First-principles data

[GGA-PBEsol] Hg2Cd2SeTe3(11-20) slab [No. 156], film thickness 11.3 Å: average nearest-neighbor distance = 2.721 angstrom, distance between the top and bottom atomic planes of the slab = 9.677 angstrom, shortest interatomic distance = 2.572 angstrom
[GGA-PBEsol] Al2GaInO6 [No. 146], Sn-on-Al substitution (site 2 of 2), substitution level 1/8: substitution energy = 5.40 eV
[GGA-PBE] Zn3MgS2Se2 [No. 156], neutral Mg vacancy, calculated in a cell of 32 atoms (remark: doubtful): total spin magnetic moment of the cell = 0.217 μB, maximum spin magnetic moment on a single atom = 0.041 μB
[GGA-PBEsol] WS2, 2D form: valence band maximum below the vacuum level = 5.70 eV
[r2SCAN meta-GGA] C2AsPTe, 2D form: workfunction = 4.85 eV
[GGA-PBE] ZrHfSr2O6 [No. 160]: ρ = 6.239 g/cm^3, cell length a = 5.873 angstrom, lattice constant c = 14.46 angstrom
[r2SCAN meta-GGA] Zr5Te4(110) slab [No. 87], film thickness 22.8 Å: workfunction = 3.57 eV
[r2SCAN+D3(BJ)] Bi4Ag4Se7S [No. 160], neutral interstitial Ag, 32-atom cell, μi = μi(pure element) (remark: doubtful): E_f = 1.28 eV
[r2SCAN meta-GGA] W2S3Se [Pmm2], Cr substituting for W (site 3 of 4), 1 in 8: calculated widest band gap in the vicinity of the Fermi level = 0.569 eV, calculated energy gap between occupied and unoccupied states = 0.569 eV
[vdW-DF2] Al4CuRu(11-20) slab [No. 166], film thickness 4.1 Å: workfunction = 4.17 eV
[rev-vdW-DF2] dibasic lead sulfate (Pb3SO6) [No. 11], 2D form, 2-layer slab: E_vac − E_CBM = 3.85 eV
[PBEsol+D3(BJ)] In3GaAl2As6 [P3m1], neutral Al vacancy (site 2 of 2), 36-atom cell, from the pure elements (remark: doubtful: it includes the strain energy of another functional's geometry): E_f = 3.14 eV
[HSE06@PBE] SiSe2 [No. 72]: calculated band gap = 2.31 eV; vs expt.: SiSe2 (phase not stated): band gap 2.4 eV
[r2SCAN meta-GGA] Al2Si2O7(001) slab [No. 15], film thickness 13.2 Å: surface energy = 1.65 J m⁻²
[GGA-PBE] VB2, film with its surfaces parallel to the (11-20) planes, ~8 Å thick, outermost V replaced by Cr: magnetization M = 0.17 μ_B/atom
[HSE06@PBE] baddeleyite-type NbNO [P21/c], (010) surface, 5.0 Å film: valence band maximum below the vacuum level = 3.95 eV
[PBEsol0] LuYLa6O12 [No. 148] (remark: doubtful: it includes the strain energy of another functional's geometry): ΔE_mix vs. R-3 La3YO6 and R-3 La3LuO6 = 5.691 meV/atom
[r2SCAN meta-GGA] daubréelite (Cr2FeS4): D(E) averaged from about 0.4 eV below to about 0.4 eV above EF = 0.372 states/eV per atom, spin polarization ratio near the Fermi energy = 99.25 %, maximum spin magnetic moment on a single atom = 3.260 μB; vs expt.: ordered moment 3.69 μB (for Fe, at 4 K, by neutron diffraction, on a powder)
[DFT-LDA] GaInAlPSb2(110) slab [No. 20], film thickness 11.5 Å: calculated lowest direct band-gap energy E_dir = 0.696 eV
[WC] TaTiSi2(100) slab [No. 71], film thickness 5.4 Å (remark: doubtful): D(E) averaged from about 0.2 eV below to about 0.2 eV above EF = 0.842 states/eV per atom
[r2SCAN+rVV10] rhombohedral Sb2Se3 [No. 166], 2D form, 2-layer slab: valence band maximum below the vacuum level = 5.27 eV; vs expt.: Sb2Se3 (orthorhombic, Pbnm setting, Pnma): ionisation energy 5.13 eV ((100) face, XPS valence band edge and secondary electron cut-off)
[AM05] Ge3C [No. 186], neutral Ge vacancy (next to 1 C), calculated in a cell of 32 atoms (remark: doubtful): D(E) averaged from about 0.4 eV below to about 0.4 eV above EF = 0.200 states/eV per atom
[r2SCAN meta-GGA] ZrTi2CN2(110) slab [No. 107], film thickness 8.7 Å: surface energy = 1.45 J m⁻²
[GGA-PBEsol] HfSiSe(100) slab [No. 129], film thickness 8.9 Å (remark: doubtful: it includes the strain energy of another functional's geometry): surface energy = 1.93 J m⁻²
[GGA-PBEsol] V2ZrCN2 [No. 156], S-on-N substitution (next to 3 V and 3 Zr), 12.5% S-doped: D(E) averaged from about 0.4 eV below to about 0.4 eV above EF = 0.486 states/eV per atom
[r2SCAN meta-GGA] Cs3KAg4Ti2Te8 [Amm2]: ρ = 5.110 g/cm^3, average nearest-neighbor distance = 2.952 angstrom, cell length a = 15.17 angstrom, lattice constant b = 9.240 angstrom, lattice constant c = 9.209 angstrom, mean Cs–neighbor distance (18 nearest neighbors) = 4.276 angstrom
[DFT-LDA] TiNaAsCl(11-20) slab [No. 160], film thickness 5.2 Å: average nearest-neighbor distance = 2.468 angstrom, distance between the top and bottom atomic planes of the slab = 5.022 angstrom, shortest interatomic distance = 2.358 angstrom
[SevenNet-0 (machine-learned potential)] LuCeMgGe2 [No. 65]: Hill shear modulus = 26.61 GPa, Young's modulus (Voigt–Reuss–Hill average) = 70.57 GPa, Hill-averaged Poisson ratio = 0.326
[GGA-PBE] Nb2TaC3(001) slab [No. 71], film thickness 19.0 Å: average nearest-neighbor distance = 2.198 angstrom, distance between the top and bottom atomic planes of the slab = 17.38 angstrom, shortest interatomic distance = 2.090 angstrom
[DFT-LDA] ordered Hf0.5Zr0.5O2(100) slab [No. 59], film thickness 5.3 Å: calculated band gap = 2.44 eV
[rev-vdW-DF2] CdMgCaS3 [No. 189]: hole effective mass (harmonic mean over directions) = 0.697 m_e
[r2SCAN+rVV10] zircon VLuO4(110) slab, film thickness 5.0 Å: calculated lowest direct band-gap energy E_dir = 3.430 eV; vs expt.: bulk VLuO4 (I41/amd): band gap 3.87 eV (luminescence excitation spectra)